Crystal, Space group, Functional, Remark, Result, observed
Pd, Fm-3m, GW (G0W0@PBEsol), -, N(E) within ~0.2 eV of EF 2.290 states/eV per atom; average electron speed at the Fermi level 2.972 10⁵ m/s, -
CuAu-type NiPt, -, HSEsol, -, N(E) within ~0.4 eV of EF 0.378 states/eV per atom; spin polarization near the Fermi level -36.90 %; maximum atom-resolved spin moment 1.249 Bohr magnetons, "Ni0.5Pt0.5 (alloy, Fm-3m): ordered moment = 0.28 μB (for Ni, magnetic diffuse neutron scattering)"
tetragonal intermetallic CsK2Au3, "P4/mmm, No. 123", r2SCAN, doubtful: the gap is so narrow that the bands may be inverted, harmonic average of the effective mass of holes over crystal directions 0.153 m_e, -
In6AlP5As2, R3m, HSE12, -, calculated E_gap 1.43 eV, -